C10H16F6N10O2Si (P-1): theory against experiment

Volume. Calculations give 8.89 Å³/atom with r²SCAN+rVV10. In the lab it is 9.43 Å³/atom (295 K, diffraction).